Calculated properties

With SevenNet-0 (machine-learned potential), we obtain for Cs3RbGa4H4 (space group Pm) a heat of formation of -0.30 eV per atom.

Calculations on Cu8Sn3 (space group C2/m, no. 12) with HSE06 yield a heat of formation of 0.01 eV per atom.

With BEEF-vdW, we obtain for Co3NiGa2 (space group P-3m1, no. 164) a heat of formation of -0.15 eV per atom.

With AM05, we obtain for InPtAu6 (space group I4/mmm, no. 139) (remark: doubtful: it includes the strain energy of another functional's geometry) a heat of formation of -0.09 eV per atom.

Calculations on C10H7N3 (space group P-1) with PET-MAD-S 1.6+D3(BJ) (machine-learned potential) yield a heat of formation of 0.00 eV per atom.

Calculations on CaMoO4 (space group P4/nbm, no. 125) with GGA-PBEsol yield a heat of formation of -2.59 eV per atom. As measured, CaMoO4 (I41/a) has a formation enthalpy of -1546 kJ/mol, or -2.671 eV/atom (298 K, Kubaschewski's thermochemical tables).

With HSE06, we obtain for Cd2Zn3SSe4 (space group R3m, no. 160) a heat of formation of -0.81 eV per atom.

With r²SCAN, we obtain for Nb2Co8NiTa (space group P3m1, no. 156) (remark: doubtful: it includes the strain energy of another functional's geometry) a heat of formation of -0.04 eV per atom.

With mBEEF, we obtain for Rh3Zn2Sb (space group P-3m1, no. 164) (remark: doubtful: it includes the strain energy of another functional's geometry) a heat of formation of -0.50 eV per atom.

Calculations on InB4P4Sb (space group R3m) with GGA-PBEsol yield a heat of formation of -0.03 eV per atom.

With r²SCAN, we obtain for GaAl4N2P3 (space group R3m, no. 160) a heat of formation of -0.65 eV per atom.

Calculations on SrNdPd2As2 (space group Imm2, no. 44) with MACE-MPA-0 (machine-learned potential) yield a heat of formation of -1.08 eV per atom.

Calculations on AcOH (space group R-3m, no. 166) with MACE-MPA-0 (machine-learned potential) yield a heat of formation of -2.22 eV per atom.

With rSCAN, we obtain for VNiSi (space group P-62m, no. 189) (remark: not the ground state; doubtful: it includes the strain energy of another functional's geometry) a heat of formation of -0.60 eV per atom.

With PET-OMat-S (machine-learned potential), we obtain for EuNiPb3 (space group I4mm, no. 107) a heat of formation of -0.22 eV per atom.

Calculations on Ga2B3NSb4 (space group R3m, no. 160) with revTPSS (remark: doubtful: it includes the strain energy of another functional's geometry) yield a heat of formation of 0.55 eV per atom.

With HSE06, we obtain for Sc3Co2Ga (space group P4/mmm, no. 123) (spins ferromagnetic) (remark: doubtful: it includes the strain energy of another functional's geometry) a heat of formation of -0.57 eV per atom.

Calculations on Ti2ZrRuN4 (space group P-6m2, no. 187) with MS-PBEl yield a heat of formation of -0.73 eV per atom.

Calculations on Ru7In3 (space group C2/m, no. 12) with HSE06 yield a heat of formation of 0.24 eV per atom.

Calculations on BaNbSb2 (space group R-3m) with LAK (remark: doubtful: it includes the strain energy of another functional's geometry) yield a heat of formation of -0.43 eV per atom.

With OFR2, we obtain for InB2NAs2 (space group P3m1) (remark: doubtful: it includes the strain energy of another functional's geometry) a heat of formation of 0.10 eV per atom.

Calculations on Zr3Al4 (space group Immm, no. 71) with SOGGA11 yield a heat of formation of -0.49 eV per atom.

Calculations on Fe2Sn (space group P-3m1, no. 164) (spins ferromagnetic) with r²SCAN (remark: doubtful: it includes the strain energy of another functional's geometry) yield a heat of formation of 0.27 eV per atom.

Calculations on CsKNaP (space group P-3m1, no. 164) with SevenNet-l3i5 (machine-learned potential) yield a heat of formation of -0.28 eV per atom.

With HSE06, we obtain for In3AlP2Sb2 (space group P-4m2, no. 115) a heat of formation of -0.29 eV per atom.

Calculations on Fe3Ni (space group Cmmm) with RPA@PBEsol (remark: doubtful: it includes the strain energy of another functional's geometry) yield a heat of formation of -0.04 eV per atom.

Calculations on Cu2HgPbS3Se (space group Cc, no. 9) with PET-OMAD-S (machine-learned potential) yield a heat of formation of -0.22 eV per atom.

Calculations on La2MnCuSi4 (space group Amm2, no. 38) with LDA (remark: doubtful: it includes the strain energy of another functional's geometry) yield a heat of formation of -0.59 eV per atom.

With PBEsol+D3(BJ), we obtain for S2I (space group C2/m, no. 12) (remark: doubtful: it includes the strain energy of another functional's geometry) a heat of formation of -0.15 eV per atom.

Calculations on FeCo4Ga3 (space group R-3m, no. 166) with GGA-PBEsol yield a heat of formation of -0.28 eV per atom.

With r²SCAN, we obtain for NbTaCo3Ir (space group R3m, no. 160) (remark: doubtful) a heat of formation of -0.25 eV per atom.

With r²SCAN, we obtain for K3NiO2 (space group P4_2/mnm, no. 136) a heat of formation of -1.19 eV per atom.